DFT results

r2SCAN+U gives Na$_{2}$InCrO$_{4}$ in P2/m an average volume per atom of 11.3 Å³/atom.
r2SCAN+U predicts that MoP2O7 in C2 has an average volume per atom of 12.1 Å³/atom. When MoP2O7 (Pa-3) is measured, the volume is 12.53 Å³/atom (diffraction).
r²SCAN gives Sr$_{3}$Pd$_{6}$Al$_{2}$ in Im-3m an average volume per atom of 21.0 Å³/atom.
r²SCAN gives Sc$_{3}$GaAl$_{3}$ in Imm2 an average volume per atom of 19.1 Å³/atom.
r2SCAN+U predicts that Ca$_{3}$Fe$_{2}$O$_{7}$ in Cmc2$_{1}$ has an average volume per atom of 11.4 Å³/atom.
r²SCAN predicts that Ni$_{6}$SnTeSe in I4mm has an average volume per atom of 14.4 Å³/atom.
r²SCAN gives YNiP in P6$_{3}$/mmc an average volume per atom of 16.8 Å³/atom.
r2SCAN+rVV10 gives C$_{2}$H$_{6}$Cd$_{3}$I$_{6}$N$_{2}$O$_{2}$ in Pnnm an average volume per atom of 21.7 Å³/atom.